Computed values

According to hybrid DFT (HSE06), half-Heusler IrHfSb has a calculated band gap of 1.76 eV.

According to r²SCAN+rVV10, InTe₂ (space group C2/m, #12) has a density of 5.83 g/cm³, a cohesive energy of 2.82 eV/atom and a states at Fermi level of 0.058 per eV per atom.

At the HSE06+D3 level, indium oxide chloride (space group P4/nmm, #129) shows a calculated band gap of 1.55 eV.

According to r²SCAN+rVV10, Zn2GaSe3Br (space group P1) has an energy of formation of -0.81 eV/atom.

At the r²SCAN+rVV10 level, the (010) surface of TlGeON (space group Pca21) shows a semilocal ionisation energy of 5.31 eV and a semilocal electron affinity of 2.34 eV.

According to HSE06 defect and phase energies in mass-action equilibrium, GaSe doped to 10^16.6 atoms/cm³ with cadmium and to 10^16 atoms/cm³ with oxygen (grown at 750 °C, anion share 1) has a log10 of the solubility per cm³ of 16.74 and a supersaturation of -0.0532 eV.

At the DFT (r2SCAN) level, the (211) surface of Pt3Si (space group I4/mcm) shows a surface energy of 1.56 J/m2.

At the r²SCAN+U level, a neutral O-site vacancy in FeCuLa₂O₆ (space group R3̄, #148) (O-rich) shows a defect formation energy of 2.61 eV.

According to DFT (PBEsol), Zn₂Sr₄SiSb₃ (space group Cm, #8) has a net moment of 0.00 μB/atom.

At the DFT (r2SCAN) level, Sr₂Sb (space group I4/mmm, #139) shows an energy of formation of -1.05 eV/atom.

At the r²SCAN+rVV10 level, BiZrLi (space group P4/nmm, #129) shows an energy of formation of -0.39 eV/atom.

According to r²SCAN+rVV10, a (101)-oriented surface of chalcopyrite zinc silicon diphosphide has a semilocal ionisation energy of 5.20 eV and a semilocal electron affinity of 3.71 eV.

At the hybrid DFT (HSE06) level, GaZnON (space group P3m1, #156) shows a calculated band gap of 2.64 eV.

At the DFT (r2SCAN) level, PtRh₂Re (space group P4mm, #99) (remark: the magnetic order is undecided) shows a largest atomic moment of 0.47 μB, a magnetisation of 0.07 T, a size of the spin polarisation at Fermi level of 6 % and a lead of parallel spins over the best other order of -0.3 meV per magnetic atom.

According to r²SCAN+U, TiFeBa₂O₆ (space group P4/mmm, #123) has a largest atomic moment of 3.61 μB, a magnetisation of 0.37 T, a size of the spin polarisation at Fermi level of 91 % and a lead of parallel spins over the best other order of 39 meV per magnetic atom.

According to DFT (PBE), Ni₂ZrTe (space group Fm3̄m, #225) has a volume of 16.4 Å³/atom.

At the DFT (PBEsol) level, the Al–AlP–Si(110) junction with 2 atomic planes of AlP shows a work of separation of 2.02 J/m² and a pinning slope S of 0.072.

At the DFT (PBEsol) level, InAs subjected to a strain of +1.2% shows an energy above the binaries of 0.0 meV per atom.

According to r²SCAN+rVV10, TiBaLi₂S₄ (space group I4̄2m, #121) has a density of 2.99 g/cm³, an energy above competing phases of 30 meV/atom and a cohesive energy of 4.61 eV/atom.

At the ΔSCF with r²SCAN (spin-purified singlet) level, hBN with C on B(0,-1) B(1,-1) B(1,1) N(0,-2) N(0,0) N(1,0) at (+2.5, +2.5)% strain shows a zero-phonon line of 1.691 eV.

At the r²SCAN+rVV10 level, the (10-1) surface of BiSCl (space group P21/m) shows an ionization energy of 6.65 eV.

According to hybrid DFT (HSE06), LaHSe (space group P6₃/mmc, #194) has a calculated least direct gap of 2.93 eV.

At the DFT (r2SCAN) level, a (110)-oriented surface of AlPdAcSi₂ (space group I4mm, #107) shows a work function of 3.84 eV.

According to VASP (PBEsol), Si_(1−x)Ge_x (x = 25%) doped with 10^19.3 cm⁻³ Ga and grown at 900 °C has a log10 of the holes per cm³ of 19.30, a log10 of the solubility per cm³ of 20.33 and a supersaturation of -0.318 eV.

At the DFT (PBE) level, InNi₂Y₃ (space group Amm2, #38) shows a net moment of 0.00 μB/atom.

According to DFT (r2SCAN), hexagonal InGaO3 (space group P63/mmc) has a density of 6.71 g/cm³, an energy above competing phases of -2 meV/atom and a cohesive energy of 4.72 eV/atom.

According to the study of doping limits (r²SCAN, against HSE06's band edges), LuLaSeS₂ (space group Pnma, #62) has a p-type doping limit above the valence-band top of -0.25 eV, a n-type doping limit below the conduction-band bottom of -0.29 eV and a higher doping limit of -0.25 eV.

According to the study of a defect (r²SCAN, against HSE06's band edges, with one trapped carrier's self-interaction removed), Li substituting for Be in Be₂ZnS₃ (space group Imm2, #44) has a defect's formation energy in mid-gap, under the growth that favours it of -0.05 eV.

According to r²SCAN+rVV10, LuRbSe₂ (space group R3̄m, #166) has a volume of 29.1 Å³/atom. Experimentally, LuRbSe2 (R-3m) has a volume of 29.06 Å³/atom (153 K, diffraction).

According to VASP (PBEsol), SnO grown at 550 °C (anion share 1) with Na at a doping level of 10^19.55 cm⁻³ has a log10 of the holes per cm³ of 19.59, a log10 of the compensating charge per cm³ of 13.97, a log10 of the solubility per cm³ of 19.27 and a supersaturation of 0.0663 eV.

At the DFT (PBE) level, a (010)-oriented surface of Re₄LaSi₂ (space group Cmmm, #65) (another cut) shows a surface energy of 1.61 J/m2.

According to r²SCAN+rVV10, SnPbTe₂ (space group P4/nmm, #129) has a volume of 33.0 Å³/atom.